DFT (r2SCAN) run on TaTi3C4 (space group Pm-3m), on the lattice of Hf3TaC4 finished: compression modulus = 151 GPa
optB86b-vdW run on tetragonal Zr₂TiSi₂ (space group P4/mbm) finished: average DOS within approximately ±0.2 eV of the Fermi level = 1.011 states/eV per atom
WC run on tetragonal Sc₂CrNi₉ (space group P4/mmm) finished: total magnetic moment per atom = 0.07 μB per atom
hybrid DFT (HSE06) run on monoclinic K₄AuI₂Cl (space group P2/m) finished: volume per atom = 40.7 Å³/atom
DFT (r2SCAN) run on monoclinic Au₂AgCu₂Zn₂ (space group C2/m) finished: E_form = -0.10 eV atom⁻¹
PBEsol+DMFT run on orthorhombic Ti₆Co₅Ir (space group Immm) finished: largest persistent d-electron local moment in the paramagnet = 0.539 μ_B, largest instantaneous d-shell moment m_inst = 1.618 μ_B, m*/m_band = 1.658
TPSS run on L12 TiPt₃ (space group Pm3̄m), uniaxially strained by +0.5% along [001] finished: volume per atom = 15.1 Å³/atom [lab value: unstrained TiPt3 (Pm-3m): volume 14.80 Å³/atom (diffraction)]
DFT (LDA) run on tetragonal MnCoTiSi₂ (space group I4̄m2) finished: compression modulus = 195 GPa
hybrid DFT (HSE06) run on monoclinic CaSiP₂O₈ (space group C2/c), uniaxially strained by -2.4% along [001] finished: calculated VBM–CBM gap = 7.80 eV
DFT (r2SCAN) run on CsCrSO6 (space group P312), spins parallel finished: volume per atom = 14.6 Å³/atom
DFT (r2SCAN) run on Rb2GeH5F (space group I4mm) finished: volume per atom = 15.7 Å³/atom
MACE-MPA-0 (machine-learned potential) run on MnFe2PtPd2 (space group P4mm) finished: volume per atom = 14.4 Å³/atom
DFT (PBEsol) run on triclinic Rb₂PbHfSe₄ (space group P1̄), P1̄ site ordering finished: electron effective mass m* = 1.16 m_e
DFT (LDA) run on tetragonal Pb₂CdSnTe₄ (space group I4/mmm) (remark: doubtful) finished: average DOS within approximately ±0.4 eV of the Fermi level = 0.202 states/eV per atom
DFT (PBEsol) run on orthorhombic Cu₃ZnAl₂ (space group Imma) finished: E_form = -0.18 eV atom⁻¹
PET-OMat-S (machine-learned potential) run on pyrite platinum pernitride, uniaxially strained by +1.5% along [001] finished: strain energy = 4.079 meV/atom, stress along the uniaxial loading direction (positive for tension) = 9.103 GPa